DFT results

Calculations on PtPdCo2 (space group C2/m) with DFT-PBEsol yield a calculated Eg of 0.00 eV. With GW (G0W0 from PBE), we obtain for LaYS3 (space group P3m1) (+3.6% uniaxial strain along [0001], other dimensions held) a calculated Eg of 3.40 eV. When unstrained LaYS3 (P21/m) is measured, the band gap is 2.0 eV (at an unstated temperature).